Simulation summary

| Compound | Space group | System | Functional | Remark | Result | experimental value |
|---|---|---|---|---|---|---|
| AlPt₅Nb₂ | Pmmm | - | MS-B86bl | - | D(E) averaged from about 0.2 eV below to about 0.2 eV above EF 0.950 states/eV per atom | - |
| FeHfScGe₂ | C2/m | - | DFT-HSE06 | - | D(E) averaged from about 0.2 eV below to about 0.2 eV above EF 0.435 states/eV per atom | - |
| ordered Hf₀.₅Zr₀.₅WSi₂ | Pmmm | - | r2SCAN+SOC | - | D(E) averaged from about 0.2 eV below to about 0.2 eV above EF 0.528 states/eV per atom | - |
| In₄GeS₃ | I4/mmm | at 2 GPa | DFT-PBEsol | - | D(E) averaged from about 0.2 eV below to about 0.2 eV above EF 0.255 states/eV per atom | - |
| LuFeC2 | P4/nmm | - | PBEsol+SOC | doubtful: the result may owe much to the strain of another method's geometry | D(E) averaged from about 0.2 eV below to about 0.2 eV above EF 0.560 states/eV per atom; maximum spin magnetic moment on a single atom 1.592 μ_B | - |
| Cu2Ag7 | P-31m | - | optB86b-vdW | - | D(E) averaged from about 0.2 eV below to about 0.2 eV above EF 0.243 states/eV per atom | - |
| molybdenum phosphide (MoP) | P6̄m2 | +2.4% shear strain between [11-20] and [0001] | DFT (LDA) | - | D(E) averaged from about 0.2 eV below to about 0.2 eV above EF 0.379 states/eV per atom; average vF 6.351 10⁵ m/s; energy difference ΔE with respect to the unstrained lattice 4.739 meV atom⁻¹; τ_shear 4.533 GPa | - |
| SnMoNbC | P3̄m1 | - | r2SCAN+SOC | - | D(E) averaged from about 0.2 eV below to about 0.2 eV above EF 0.545 states/eV per atom | - |
| CoAlNb | P6₃/mmc | - | r2SCAN+rVV10 | - | D(E) averaged from about 0.2 eV below to about 0.2 eV above EF 0.443 states/eV per atom | - |
| Pd₆OsZn | P4/mmm | - | vdW-DF-cx | - | D(E) averaged from about 0.2 eV below to about 0.2 eV above EF 0.990 states/eV per atom | - |
| HfSnS3Se | Cm | -2.4% uniaxial strain along [010], other dimensions held | r2SCAN+D3(BJ) | - | D(E) averaged from about 0.2 eV below to about 0.2 eV above EF 0.071 states/eV per atom; energy difference ΔE with respect to the unstrained lattice 6.335 meV atom⁻¹; uniaxial stress σ (positive in tension) -3.405 GPa | - |
| PbV₂ | I4/mmm | on the lattice of V2Sn | WC | - | D(E) averaged from about 0.2 eV below to about 0.2 eV above EF 0.677 states/eV per atom; average vF 2.929 10⁵ m/s | - |
| Co₃NiPt₂ | C2/m | - | rVV10 | - | D(E) averaged from about 0.2 eV below to about 0.2 eV above EF 1.147 states/eV per atom; spin polarization ratio near the Fermi energy -68.50 %; maximum spin magnetic moment on a single atom 1.808 μ_B | - |
| Au₂ScYSi₂ | P3m1 | at 4 GPa | DFT (LDA) | - | D(E) averaged from about 0.2 eV below to about 0.2 eV above EF 0.421 states/eV per atom | - |
| Mo4CrMn3 | P4/mmm | - | DFT (LDA) | - | D(E) averaged from about 0.2 eV below to about 0.2 eV above EF 1.385 states/eV per atom; spin polarization ratio near the Fermi energy 47.38 %; maximum spin magnetic moment on a single atom 1.284 μ_B | - |
| CeAuOS | Cmme | - | mBEEF | - | D(E) averaged from about 0.2 eV below to about 0.2 eV above EF 0.412 states/eV per atom; spin polarization ratio near the Fermi energy 95.76 %; maximum spin magnetic moment on a single atom 0.831 μ_B | - |
| D019 Ir₃W | P6₃/mmc | - | DFT-PBEsol | - | D(E) averaged from about 0.2 eV below to about 0.2 eV above EF 0.523 states/eV per atom | - |
| Au4CuAg4 | I-42m | on the lattice of Au4CuIn4 | HSEsol | - | D(E) averaged from about 0.2 eV below to about 0.2 eV above EF 0.225 states/eV per atom | - |
| Sn₅Co₄Fe | P4/mmm | on the lattice of FeCo4Ga5 | r2SCAN+rVV10 | - | D(E) averaged from about 0.2 eV below to about 0.2 eV above EF 0.716 states/eV per atom | - |
| manganese aluminum boride MAB phase | Cmmm | -1% uniaxial strain along [001] | DFT-HSE06 | - | D(E) averaged from about 0.2 eV below to about 0.2 eV above EF 0.101 states/eV per atom; spin polarization ratio near the Fermi energy 99.22 %; maximum spin magnetic moment on a single atom 0.621 μ_B; energy difference ΔE with respect to the unstrained lattice 1.548 meV atom⁻¹; uniaxial stress σ (positive in tension) -5.737 GPa | unstrained Mn2AlB2 (Cmmm): ordered moment = 0.71 μB (for Mn, 1.6 K, neutron powder diffraction) |
| CaOsPtSi2 | I-4m2 | - | DFT-r2SCAN | - | D(E) averaged from about 0.2 eV below to about 0.2 eV above EF 0.281 states/eV per atom | - |
| Rh₂NpGe₂ | I4/mmm | - | DFT (LDA) | - | D(E) averaged from about 0.2 eV below to about 0.2 eV above EF 2.126 states/eV per atom; spin polarization ratio near the Fermi energy 77.13 %; maximum spin magnetic moment on a single atom 3.533 μ_B | - |
| AlRh₃La₂ | R3̄m | - | M06-SX | - | D(E) averaged from about 0.2 eV below to about 0.2 eV above EF 0.211 states/eV per atom | - |
| CoAg3Ti3Al | C222 | - | OFR2 | doubtful | D(E) averaged from about 0.2 eV below to about 0.2 eV above EF 0.731 states/eV per atom; spin polarization ratio near the Fermi energy 17.86 %; maximum spin magnetic moment on a single atom 0.860 μ_B | - |
| Mo₅Al | Cmmm | +0.75% biaxial strain in the (010) plane | DFT-r2SCAN | - | D(E) averaged from about 0.2 eV below to about 0.2 eV above EF 0.795 states/eV per atom; energy difference ΔE with respect to the unstrained lattice 1.785 meV atom⁻¹; avg. in-plane stress (+ = tension) 2.604 GPa | - |
| In₂Pd₂AgNi | P3m1 | -2% biaxial strain in the (11-20) plane | TM | - | D(E) averaged from about 0.2 eV below to about 0.2 eV above EF 0.439 states/eV per atom | - |
| FeCuLuBaO₅ | P4mm | +1.5% uniaxial strain along [110] | r2SCAN+rVV10 | not the ground state | D(E) averaged from about 0.2 eV below to about 0.2 eV above EF 0.114 states/eV per atom; spin polarization ratio near the Fermi energy 33.16 %; maximum spin magnetic moment on a single atom 3.986 μ_B | - |
| diiron boride (Fe₂B) | I4/mcm | at 4.5 GPa | MVS | - | D(E) averaged from about 0.2 eV below to about 0.2 eV above EF 0.469 states/eV per atom; spin polarization ratio near the Fermi energy -55.89 %; maximum spin magnetic moment on a single atom 2.415 μ_B | Fe2B (tetragonal CuAl2-type, I4/mcm) at ambient pressure: ordered moment = 1.9 μB (for Fe) |
| Ni₃Mo | Pmmn | +1.2% biaxial strain in the (010) plane | DFT-HSE06 | - | D(E) averaged from about 0.2 eV below to about 0.2 eV above EF 0.441 states/eV per atom; energy difference ΔE with respect to the unstrained lattice 4.818 meV atom⁻¹; avg. in-plane stress (+ = tension) 5.436 GPa | - |
| niobium disulfide (NbS₂) | R3̄m | +2.4% biaxial strain in the (0001) plane | r2SCAN+D3(BJ) | - | D(E) averaged from about 0.2 eV below to about 0.2 eV above EF 0.686 states/eV per atom; average vF 4.142 10⁵ m/s; energy difference ΔE with respect to the unstrained lattice 13.34 meV atom⁻¹; avg. in-plane stress (+ = tension) 4.257 GPa | - |
| MnBaAs | P4/nmm | at 4.5 GPa | DFT-HSE06 | doubtful: it relaxed to a cell whose proportions differ from the given one's by over 8% | D(E) averaged from about 0.2 eV below to about 0.2 eV above EF 0.357 states/eV per atom; spin polarization ratio near the Fermi energy -88.65 %; shear modulus (VRH average) 12.85 GPa; Young's modulus E in the Hill approximation 35.17 GPa; second-order elastic constant C11 96.85 GPa; second-order elastic constant C12 17.49 GPa | - |
| ordered In₀.₅Al₁.₅NP | Cmm2 | on the lattice of InAl3N2As2 | HSEsol | - | D(E) averaged from about 0.2 eV below to about 0.2 eV above EF 0.141 states/eV per atom | - |